When TaMoFe₄ (space group P3̄m1) is calculated with MACE-MPA-0 (machine-learned potential), the lowest optical phonon at the zone centre (negative if imaginary) is 80.97 cm⁻¹. When CFN (space group I4mm) is calculated with optB88-vdW, the computed smallest direct gap is 5.998 eV. We ran HSE on PtAlIn (space group P4/nmm) (under uniaxial strain of +2.25% in the [100] direction) and found that its density of states within about 0.2 eV of the Fermi level is 0.340 states/eV per atom and its uniaxial stress, positive in tension is 1.650 GPa. We ran r²SCAN on FeF₃ (space group Pm3̄m) (↑↑↓↓) and found that its largest spin moment on one atom is 4.066 μB and its energy relative to the parallel start is -42.30 meV per Fe atom. When FeF3 (pyrochlore, Fd-3m) is measured, the ordered moment is 3.32 μB (for Fe, neutron diffraction). When LiHg₂GaSe₄ (space group I4̄) is calculated with WC, the formation energy is -0.60 eV per atom. We ran MACE-MPA-0 (machine-learned potential) on HgZnSi₂O₆ (space group P3m1) and found that its formation energy is -1.53 eV per atom. We ran r²SCAN on FeMn (space group R3̄m) (remark: not the ground state; doubtful) and found that its density of states within about 0.2 eV of the Fermi level is 1.596 states/eV per atom, its mean Fermi velocity is 3.109 10⁵ m/s and its energy relative to the Pmma structure is 91.58 meV/atom. When PbSiCSn (space group Pmm2) is calculated with optB88-vdW (remark: doubtful: it includes the strain energy of another functional's geometry), the formation energy is 0.66 eV per atom. When Ti₂TaMo₅ (space group P4/mmm) is calculated with EAM (force field), the transverse speed of sound in a polycrystal is 3.132 km/s and the elastic Debye temperature is 411.5 K. When YNi (space group P6₃/mmc) is calculated with HSE (remark: doubtful), the mean Fermi velocity is 7.025 10⁵ m/s. We ran GGA-PBEsol on YPd₅Al₄ (space group P4/mmm) and found that its lowest optical phonon at the zone centre (negative if imaginary) is 57.55 cm⁻¹. When InSnO3 (space group P-31m) (-0.8% biaxial strain in the (0001) plane) is calculated with r2SCAN+rVV10, the energy relative to the unstrained cell is 1.470 meV/atom and the mean in-plane stress, positive in tension is -1.515 GPa. We ran r²SCAN on ScPt₅Sb (space group P4/mmm) (under uniaxial strain of +1.2% in the [100] direction) and found that its density of states within about 0.2 eV of the Fermi level is 0.149 states/eV per atom, its energy relative to the unstrained cell is 1.194 meV/atom and its uniaxial stress, positive in tension is 1.875 GPa. We ran r²SCAN on BiO₂ (space group P4₂/mnm) (TiO2 (rutile) type input geometry) and found that its formation energy is -1.04 eV per atom. When Pb₄CdSe₅ (space group I4/mmm) is calculated with MACE-MPA-0 (machine-learned potential), the bulk modulus is 40 GPa. We ran GGA-PBEsol on MnPdPtO6 (space group P-31c) (spins alternating (0001) planes) (remark: doubtful: it includes the strain energy of another functional's geometry) and found that its energy relative to the ferromagnetic start is 0.89 meV per Mn atom. We ran GGA-PBEsol on MnCoPtAl (space group F4̄3m) (+1% biaxial strain in (110), no Poisson relaxation) and found that its magnetic moment is 1.25 μB per atom. When HfTiNi₂Si₂ (space group R3m) (ε_biax = -0.5% in the (0001) plane) is calculated with HSE, the lattice constant a is 3.956 Å, the lattice constant c is 19.60 Å, the density is 7.498 g/cm³, the mean distance to the nearest neighbour is 2.385 Å, the shortest distance from Ti to its first shell of neighbours is 2.368 Å and the longest distance from Ti to its first shell of neighbours is 2.415 Å. We ran GGA-PBEsol on WCoGe (space group Pnma) and found that its volume is 13.1 Å³ per atom. When Ba2IrPtS6 (space group Fm-3m) is calculated with BLYP, the computed band gap is 0.00 eV. When L12 TiCo₃ (space group Pm3̄m) is calculated with LDA, the magnetic moment is 0.11 μB per atom. We ran GGA-PBEsol on Cu₂CdSiSeS₃ (space group P1) and found that its formation energy is -0.48 eV per atom. When BaAg₂GeSe₄ (space group I4̄2m) is calculated with GGA-PBEsol, the volume is 26.0 Å³ per atom. In experiments on BaAg2GeSe4 (I222), the volume is 26.44 Å³/atom (diffraction). When Ga₄TiO₈ (space group C2/m) (at a pressure of 4 GPa) is calculated with GFN1-xTB (tight binding), the volume is 11.0 Å³ per atom. We ran HSE on InB₃P₂Sb₂ (space group Cmm2) and found that its computed band gap is 0.00 eV. When Sr₃Fe₂SnS₉ (space group P3̄m1) is calculated with GGA-PBEsol, the density is 4.177 g/cm³, the mean distance to the nearest neighbour is 2.479 Å, the lattice constant a is 6.680 Å, the lattice constant c is 8.041 Å and the mean distance from the S site to its 2 nearest neighbours is 2.355 Å. We ran r2SCAN+SOC on Hf₂Nb₂WC₅ (space group R3m) and found that its density of states within about 0.2 eV of the Fermi level is 0.257 states/eV per atom. When Fe₂CoPt (space group I4/mmm) is calculated with WC (remark: doubtful: it includes the strain energy of another functional's geometry), the formation energy is -0.06 eV per atom. When InNiSb (space group F4̄3m) is calculated with HSE, the density of states within about 0.2 eV of the Fermi level is 0.264 states/eV per atom and the mean Fermi velocity is 9.291 10⁵ m/s. When wurtzite CdS (space group P6₃mc) is calculated with MS-B86bl, the computed smallest direct gap is 1.511 eV. Experiment gives it a band gap of 2.41 eV. When Co₈Pt (space group I4/mmm) (under uniaxial strain of +0.5% in the [110] direction) is calculated with MACE-MPA-0 (machine-learned potential), the energy relative to the unstrained cell is 0.182 meV/atom and the uniaxial stress, positive in tension is 1.017 GPa. When Rb₂LaInO₄ (space group P2/m) (using the Rb₂LaYO₄ cell parameters) is calculated with mBEEF, the electron effective mass is 0.37 electron masses.